* FeNi5 in Cmmm, on the lattice of PdNi5: r2SCAN magnetic moment 1.1 μB/atom
* AlCGd3 in Pm-3m, No. 221, -3.6% biaxial strain in the (001) plane: HSEsol magnetic moment 4.2 μB/atom
* CoPt3 in Pm-3m, No. 221: LDA (VWN) magnetic moment 0.7 μB/atom [measured: saturation moment per atom 0.7 μB]
* Na3O4U in I4/mmm, No. 139: r²SCAN+SOC magnetic moment 0.1 μB/atom
* AgNi3 in Pm-3m, No. 221, on the lattice of Ni3In: rVV10 magnetic moment 0.4 μB/atom
* VPbO2 in R-3m, +3% uniaxial strain along [1-100]: HSE06 magnetic moment 0.5 μB/atom
* Al2CoPt in P21, No. 4: rVV10 magnetic moment 0.2 μB/atom
* LaCo2Sn2B in P4/mmm, on the lattice of LaCo2Ga2B: AM05 magnetic moment 0.2 μB/atom